Calculated properties

With r2SCAN+SOC, we obtain for CuAl7 in P4/mmm an atomic volume of 15 Å3/atom. Calculations on LuRh2PtB in P4/mmm with r2SCAN-L yield a density of states within about 0.2 eV of the Fermi energy of 0.058 states/eV per atom. Calculations on ScCu4Sn in F-43m with PET-MAD-S 1.6 (machine-learned potential) yield a formation energy of -0.3 eV/atom. With GAM, we obtain for Hf5S in C2/m an atomic volume of 21 Å3/atom. Calculations on Au3Zn in P4/mmm with SOGGA11 yield a formation energy of -0.1 eV/atom. With mBJ, we obtain for LiAgTa2Se6 in R3 an electron effective mass m* of 0.55 m0. Calculations on Hf4GeSn3 in P-43m with mBEEF yield an atomic volume of 32 Å3/atom. Calculations on ordered Zr2Si0.5Ge0.5 in Imma with PET-OMat-S (machine-learned potential) yield a lowest zone-centre optic mode frequency (negative when imaginary) of 68.75 cm⁻¹. With GGA-PBEsol, we obtain for SrZrF6 in Fm-3m a calculated smallest valence-to-conduction band gap at the same k-point of 7.111 eV. With rVV10, we obtain for Hf2TiSe3Te3 in P3m1 (under uniaxial strain of +1.5% in the [11-20] direction) a lowest zone-centre optic mode frequency (negative when imaginary) of 17.91 cm⁻¹. With HSE, we obtain for HfSn2GeO8 in Cmm2 a calculated smallest valence-to-conduction band gap at the same k-point of 3.671 eV. With r²SCAN, we obtain for HfPt2Ga in P63/mmc ((11-20) plane strained biaxially by +0.75%) an atomic volume of 17 Å3/atom. Measurements on unstrained MgTe (P63mc) find a volume of 32.42 Å³/atom (diffraction). With PBEsol+D3(BJ), we obtain for wurtzite MgTe ((0001) plane strained biaxially by +3%) an atomic volume of 33 Å3/atom. Calculations on BaPd2Sn in R-3m with WC (remark: doubtful: it includes the strain energy of another functional's geometry) yield a formation energy of -0.7 eV/atom. Calculations on InAl2NP2 in I-4m2 (under uniaxial strain of -1.5% in the [001] direction) with WC yield an energy relative to the unstrained structure of 0.777 meV/atom and a σ_uniaxial (tensile > 0) of -0.870 GPa. With optPBE-vdW, we obtain for CaSn2 in P-3m1 a lowest zone-centre optic mode frequency (negative when imaginary) of 125.0 cm⁻¹.